cubic ordered In₀.₇₅Ga₀.₂₅P [P4̄3m, #215]; r2SCAN; cell volume per atom 24.3 Å³ per atom
monoclinic NbMo₃As₄ [Pm, #6], (001) biaxial strain, ε = +1%; PET-MAD-S 1.6 (machine-learned potential); cell volume per atom 16.9 Å³ per atom
trigonal titanium dioxide [P3₂21, #154]; r2SCAN; cell volume per atom 19.7 Å³ per atom; vs measured: TiO2 (P42/mnm): volume 10.39 Å³/atom (300 K, diffraction)
tetragonal SiGe₅ [I4̄m2, #119], under 1.5 GPa; LDA; cell volume per atom 21.0 Å³ per atom
tetragonal Sr₂HfPbO₆ [P4/mmm, #123]; SevenNet-0 (machine-learned potential); cell volume per atom 14.9 Å³ per atom
Ba6GeN2Te [P-6m2], +1% biaxial strain in the (0001) plane; PBE; cell volume per atom 34.5 Å³ per atom
10H-silicon carbide [P3m1, #156], uniaxial [11̄00] strain of +3.6%; r2SCAN; cell volume per atom 10.6 Å³ per atom; vs measured: unstrained SiC (P3m1): volume 10.34 Å³/atom (diffraction)
tetragonal ordered Zr₀.₅Hf₀.₅O₂ [P4/mmm, #123]; PBE; cell volume per atom 10.9 Å³ per atom
alpha-Sr3P2O8 [R-3m]; LAK; cell volume per atom 13.0 Å³ per atom; vs measured: volume 12.69 Å³/atom (diffraction)
rhombohedral Ba₂LaSbO₆ [R3̄, #148]; PET-OMat-S (machine-learned potential); cell volume per atom 16.6 Å³ per atom
KNbO3 [P4mm], -0.75% uniaxial strain along [110]; PBEsol; cell volume per atom 12.8 Å³ per atom; vs measured: unstrained KNbO3 (P4mm): volume 12.98 Å³/atom (diffraction)
LaNiO3 [Pm-3m], at 2 GPa; SCAN; cell volume per atom 10.9 Å³ per atom; vs measured: LaNiO3 (R-3c) at ambient pressure: volume 11.25 Å³/atom (diffraction)